Calculated properties

Task: estimate the GGA-PBEsol result for L12 TiCo3.
Answer: density of states within about 0.4 eV of the Fermi energy 1.354 states/eV per atom

Q: What does PET-OMat-S (machine-learned potential) give for La3Ni4Ga2 (space group C2/m)?
A: The average volume per atom is 19.8 Å^3/atom.
Experimentally, it has a volume of 19.89 Å³/atom (diffraction).